First-principles data

Formula & Symmetry & Case & Method & Remark & Result & measured \\
\hline
amorphous In-Ga oxide (In:Ga = 1:1) & - & Ga atom (neighbours O at 1.90, 1.92, 1.94 and 1.97 Å; H at 1.68 Å; nearest metal Ga at 3.11 Å; 1.68 Å from the defect) at an O vacancy holding two H (charge 0; as two H on metals; the missing O was bonded to 1 In and 2 Ga; nearest metals Ga at 1.8 Å, In at 2.1 Å, Ga at 2.9 Å, Ga at 3.0 Å and Ga at 3.3 Å) & HSE06 ΔSCF on r2SCAN geometries & not checked against measurements; a learned potential made the glass; includes a lasting rearrangement of the glass & Ga 2p chemical shift in binding energy, referenced to the average of all Ga sites in the defect-free film -0.45 eV & - \\
the reaction Zn(C2H5)2* → Zn(C2H5)* + C2H5* on Mo(110) precovered with 14.3 Zn per nm² & - & 1.12 nm² cell & harmonic transition-state theory on RPBE//rev-vdW-DF2 & may be too fast, as any rise to the separated fragments isn't counted; the reactant is unbound in this method, so this means little & log10(k1/s⁻¹), forward step, T = 200 °C 10.8; log10(k1/s⁻¹), forward step, T = 300 °C 11.0; log10(k1/s⁻¹), forward step, T = 400 °C 11.2 & - \\
Zr-doped polar orthorhombic (Pca2_1) HfO2 with Zr on 75% of cation sites, the dopants filling adjacent cation planes normal to the polar phase's c axis in turn & - & stress-free Zr24Hf8O64 supercell, lowest-barrier unconstrained polarization reversal pathway found in 32 f.u. & r2SCAN+rVV10 & not checked against measurements; its saddle is one of uniform reversal & switching barrier Eb 51.0 meV per formula unit & - \\
amorphous In-Zn-O with In:Zn = 5:1 & - & In atom (bonded to 6 O at 2.07 to 2.34 Å), non-defective cell, melt-quench realization 1 & HSE06 on r2SCAN geometries & such values missed their lab check, which had only other elements; a learned potential made the glass & ¹¹⁵In nuclear quadrupole coupling constant (C_Q) 246 MHz & - \\
gas-phase reaction CH3C(O)OH + SiH(OSiH3)3 → H2 + Si(OSiH3)3(OC(O)(CH3)) & - & second reactant: a molecular model of a hydride; surface modeled: silica & ωB97X-D3(BJ) & - & H-H distance (new bond in the first product) 0.76 Å; H-H Mayer bond order (new bond in the first product) 1.00; length of the newly formed Si–O bond in the second product 1.68 angstrom; Si–O Mayer bond order in the second product (new bond) 1.11; Hirshfeld charge q(Si) at the reaction site of product 2 0.62 e & - \\
the gas-phase reaction CHF3 → CHF2 + F & - & - & a collision-limit estimate on ωB97M-V//PBE0-D3(BJ) with Lindemann falloff & not checked against measurements & log10 of an upper bound on the rate constant in s⁻¹ at 300 °C, in 100 Pa of N2 -33.1 & - \\
dipolar dissociation (DD) channel e⁻ + HfO(OH) → O⁻ + [Hf(OH)]⁺ + e⁻ (gas phase) & - & - & PBE0-D3(BJ)//ωB97X-D3(BJ) & not checked against measurements & Eth (thermochemical, 0 K) 12.45 eV & - \\
amorphous InGaZnO_x (In/Ga/Zn molar ratio 3/2/1) & - & O atom (of a hydroxyl; neighbours In at 2.10 Å (which has 5 O), Zn at 2.17 Å (5 O), In at 2.41 Å (4 O); H at 0.979 Å; 0.98 Å from the defect) at interstitial H (charge -1; as a hydroxyl; nearest metals Zn at 2.3 Å, In at 2.5 Å, Ga at 2.6 Å, In at 2.8 Å and In at 3.4 Å) & HSE06 on r2SCAN geometries & such values missed their lab check; a learned potential made the glass; it may ionize in a larger cell; metals trap two of the electrons, and in HSE06 such forms are almost never as stable as charge +1 & ¹⁷O NMR quadrupolar coupling parameter C_Q -5.14 MHz; EFG asymmetry parameter η 0.50 & - \\
amorphous InGaZnO4 & - & O atom (bonded to 1 In, 1 Ga and 2 Zn; 2.88 Å from the defect) at an O vacancy holding two H (charge 0; as two H on metals; the missing O was bonded to 1 Ga and 2 Zn; nearest metals Zn at 1.5 Å, Zn at 2.7 Å, Zn at 2.8 Å, Zn at 3.5 Å and Ga at 3.5 Å) & LAK on r2SCAN geometries & such values missed their lab check; a learned potential made the glass; the structure isn't a minimum in HSE06; includes a lasting rearrangement of the glass; the sign means little, as η is near 1 & ¹⁷O NMR quadrupolar coupling parameter C_Q 3.69 MHz & - \\
wurtzite GaN with In on 4.17% of the cation sites & - & stress-free, one quasi-random Ga46In2N48 cell & DFT-HSE06 & not checked against measurements & piezoelectric coupling coefficient kt^2 1.7 % & - \\
(101)-oriented α-cristobalite SiO2 with 4.9 × 10¹⁴ surface Si-CH3 groups/cm² & - & C atom (in C4F6; bonded to 2 F and C) of reacted hexafluorobutadiene (turned into C5H3F6 (with CH3 from the slab, on Si)), surface coverage 0.61 nm⁻² & HSE06 ΔSCF on r2SCAN+rVV10 geometries & not checked against measurements; other products may be lower & BE(C 1s) − BE(C 1s, C bonded to 2 F and C in C4F6 gas) -1.54 eV & - \\
gas-phase reaction W(NtBu)2(NMe2)2 + NH3 → W(NtBu)2(NH2)(NMe2) + HNMe2 & - & - & ωB97M(2)//PBE0-D3(BJ) & not checked against measurements & ΔH_298K for the reaction 16.8 kJ/mol & - \\
zinc-blende BP & F-43m & Sn on B's site, charge +1, no free-carrier scattering, 1e20 defects/cm³ & r2SCAN + T-matrix and Boltzmann transport & this method missed its lab check on dopants that give free carriers & phonon thermal conductivity at 200 K 196 W/(m K); phonon thermal conductivity at 400 K 109 W/(m K); phonon thermal conductivity at 600 K 81.1 W/(m K) & - \\
pristine GaAs(110) & - & C atom (in C2H6Ga; bonded to 3 H and Ga; one of 2 alike) of reacted GaMe3 (split into C2H6Ga (on As) and CH3 (on Ga)), surface coverage 0.74 nm⁻² & r2SCAN ΔSCF on r2SCAN+rVV10 geometries & its lab check passed, but had no case like this; other products may be lower & C 1s core ionization energy (relative to the vacuum level of the surface with no adsorbate, calibrated using one experimental peak) 288.79 eV & - \\
the reaction TiI4* + Al* → TiI3* + AlI* on Al-terminated Al3Ti(110) & - & - & r2SCAN+rVV10//rev-vdW-DF2 & this method puts whole depositions too far uphill; may include the slab's own magnetism & ΔEr (each adsorbed species calculated separately) -0.25 eV & - \\
O_N at the 180° (10-10) domain wall in wurtzite AlN & - & IDB* (zigzag) domain wall, total defect charge q = +1, one per 185 Å² of wall area, no bowing or kinks during wall motion & r2SCAN+rVV10 & not checked against measurements; uncorrected for its images' field, which can attract the wall & energy barrier for the domain wall to step through the defect in the easier direction 5.566 eV; energy barrier for the DW to step through the point defect, hard direction of motion 5.779 eV; ΔE_barrier for the DW to pass the defect, overall, easier direction 6.170 eV; highest overall energy barrier for domain-wall motion past the defect in the harder direction 6.170 eV & - \\
a free-standing (100) film of 6 cation layers cut from θ (C2/m) Al2O3 & - & indexed on a 11.8 × 2.9 × 5.6 Å cell, 2×1 cell, with 2 H2O taken up on each face per 33 Å² cell & r2SCAN+rVV10 & not checked against measurements; sensitive to the arrangement of H; the k-mesh can miss a band edge & electron affinity measured from the bulk EC to the mean of the two surface vacuum levels 0.47 eV & - \\
iridium monosilicide (IrSi) & Pnma & (010) slab, axes: 5.6 × 3.3 × 6.3 Å & optB88-vdW//rev-vdW-DF2 & not checked against measurements & work function φ 5.1 eV & IrSi (Pnma): work function = 5.08 eV (photoemission in UHV) \\
hydroxylated m-HfO2(-111) (2.3 terminal OH nm⁻², 2.3 bridging OH nm⁻²) & - & reaction O-H* + SiMe3(OMe) → O-SiMe3* + MeOH (first ligand exchange), A = 1.31 nm² per surface cell & ωB97M-V//r2SCAN+rVV10 & r2SCAN+rVV10 missed its lab check on barriers; the barrier may be largely the molecule's release from another site; the saddle covers only part of the step & energy barrier measured from the adsorbed state 0.87 eV; ETS relative to separated reactants -0.58 eV; reverse barrier from the adsorbed products 0.64 eV; overall activation energy, largest rise from any state to a later one, with desorption included 1.39 eV & - \\
amorphous In-Ga-Zn oxide (In:Ga:Zn = 2:3:1) & - & In atom (neighbours O at 2.04, 2.04, 2.05 and 2.07 Å; nearest metal Zn at 3.21 Å; 3.02 Å from the defect) at an O vacancy (charge +1; the missing O was bonded to 2 In and 1 Ga; nearest metals In at 2.3 Å, In at 2.4 Å, Ga at 2.9 Å, In at 3.0 Å and Zn at 3.4 Å) & DFT-r2SCAN & not checked against measurements; a learned potential made the glass; it may ionize in a larger cell; this method's Ga and In couplings were 30 to 70% too small in two measured radicals; the isotropic part lacks core polarization; this form is never the stable one in HSE06 & ¹¹⁵In hyperfine tensor average (Axx + Ayy + Azz)/3 185 MHz; weakest principal hyperfine coupling to the indium-115 nucleus 183 MHz; intermediate-magnitude principal value of the ¹¹⁵In hyperfine tensor 184 MHz; largest-magnitude principal value of the ¹¹⁵In hyperfine tensor 187 MHz & - \\
amorphous InGaZnO_x (In/Ga/Zn molar ratio 4/2/3) & - & hydroxyl's O at an O vacancy holding two H (charge +2) & HSE06 on r2SCAN geometries & such values missed their lab check; a learned potential made the glass & mean absolute ¹⁷O NQCC (C_Q) of 6 oxygen sites 5.19 MHz; smallest absolute ¹⁷O quadrupole coupling constant C_Q among 6 sites 2.51 MHz; largest absolute ¹⁷O quadrupole coupling constant C_Q among 6 sites 6.71 MHz; 1σ variation over 6 sites in the unsigned ¹⁷O NMR quadrupolar coupling C_Q 1.58 MHz & - \\
gaseous W(N2) & - & name: (dinitrogen)tungsten & B2GP-PLYP-D3(BJ)//ωB97X-D3(BJ) & not checked against measurements; a ground state's spin is unsure & adiabatic electron affinity (EA_a) 0.81 eV; E(neutral) − E(anion) at the anion's equilibrium geometry 0.93 eV & - \\
interstitial O2 in a-InGaZnO with In:Ga:Zn = 10:1:1 & - & EF at CBM, vs. O2(g), site bordering a void, molecular O2 with S = 1 for q = 0, one O without metal bonds, the other with O–In bond length 2.43 Å & HSE06 (relaxed in HSE06) & a learned potential made the glass; not checked against measurements, and a related check on crystals missed; without dispersion; one site in one model & E_f (q = 0) 1.60 eV; E_f (q = -1) 1.05 eV; E_f (q = -2) 0.84 eV & - \\
gas-phase dissociative electron attachment e⁻ + Ti(NH2)(NMe2) → Ti(NMe2) + NH2⁻ & - & - & PBE0-D3(BJ)//ωB97X-D3(BJ) & not checked against measurements; a structure keeps a stray imaginary mode; a ground state's spin is unsure & Eth (thermochemical, 0 K) 3.43 eV & - \\
bare CoSi2(111), ending in a Si-Co-Si trilayer & - & Cl atom (in Cl3Ta; bonded to Ta) of reacted TaCl5 (split into Cl3Ta (on Co and Si), Cl (on Si) and Cl (on Co and Si)), coverage 0.91 per nm² & RPBE ΔSCF on r2SCAN+rVV10 geometries & not checked against measurements; other products may be lower & shift in chlorine 2p3/2 binding energy, referred to the vacuum level by adding the adsorbate-free surface's work function, from the average for nonequivalent Ta-bonded Cl atoms in TaCl5 vapor -2.72 eV & - \\
Cu & Fm-3m & randomly placed P atoms on Cu sites, 2.9 per 100 lattice sites & DFT-PBEsol & - & density of states at the Fermi level 0.29 states/(eV atom) & - \\
gas-phase reaction WF5(NEtMe) → WF5 + NEtMe & - & - & a collision-limit estimate on ωB97M(2)//PBE0-D3(BJ) & not checked against measurements & log10(k∞,max/s⁻¹) at 200 °C -14.3; log10(k∞,max/s⁻¹) at 300 °C -8.2; log10(k∞,max/s⁻¹) at 400 °C -4.0 & - \\
the aqueous cleavage of the Si-N bond of Si(CH3)3-NHSiH3 (a cluster model of SiCN) by OH⁻ & - & 3 further explicit waters, etchant at 1 mol/L, associative path & LC-ωPBE-D3(BJ)/SMD//B3LYP-D4 & this method missed its lab check & Gibbs free energy of association of the separated reactants into the reactant complex at 25 °C 29.9 kJ/mol; free energy of the Si–O bond-forming transition state TS1 relative to the isolated reactants at 25 °C 88.3 kJ/mol; Gibbs free energy change for forming the intermediate adduct from the separated reactants at 25 °C 84.1 kJ/mol; free-energy change from the separated reactants to the second transition state (Si–N bond scission accompanied by hydrogen transfer) at 25 °C 101.3 kJ/mol; product-complex free energy at 25 °C, referenced to the free reactants -5.8 kJ/mol & - \\
antipolar o-Hf0.5Zr0.5O2 (Pbca) doped with 3.12 cat.% Al and with F on 1.56% of the anion sites & - & cell and ions relaxed to zero stress, single Zr16Hf15AlO63F SQS cell & DFT-r2SCAN & not checked against measurements & ΔE relative to the polar Pca2_1 phase -0.4 meV per formula unit & - \\
clean Co(0001) & - & reaction Ru(tmm)(CO)3 → Ru(tmm)(CO)2* + CO* (Ru(tmm)(CO)3 = tricarbonyl(trimethylenemethane)ruthenium) at a full inhibitor layer of (dimethylamino)trimethylsilane (bound by SiMe3(NMe2) → SiC5H14N* + ½ H2; 2.0 per nm²), less one molecule per cell,, cell footprint 1.47 nm², gas pressure set to 10 Pa & transition-state theory on r2SCAN+rVV10 & not checked against measurements; from a constrained structure, not a true saddle; the product can fall back, so it assumes a further step that takes 1 s; with estimated vibrations & base-10 logarithm of the per-site net rate in s⁻¹ at 150 °C, assuming no competing reactions 3.7; base-10 logarithm of the per-site net rate in s⁻¹ at 250 °C, assuming no competing reactions 2.9; base-10 logarithm of the per-site net rate in s⁻¹ at 350 °C, assuming no competing reactions 2.2 & - \\
substitutional cadmium impurity at the Σ5 (210)[001] symmetric tilt grain boundary in face-centered cubic aluminum & - & 1 Cd atom per 0.18 nm² of GB, loaded normal to the GB at 0 K, lateral dimensions fixed, 32-site bicrystal, minimum width 4.0 Å, GB spacing 15 Å, strain relative to the clean bicrystal length, tension positive & DFT-r2SCAN & - & stress along the loading direction at 14.25% strain 8.0 GPa & - \\
m-ZrO2 (-111) slab in vacuum (P21/c, 6 cation layers) & - & bare, doped with 1 Al for Zr and 1 interstitial H per 44 Å² cell, dopants in the outermost cation layer & LDA on r2SCAN+rVV10 geometries & the same calculation in r2SCAN+rVV10 missed its lab check & ΔE_seg vs. mid-slab site (< 0 if segregation is favored) -1.139 eV per Al & - \\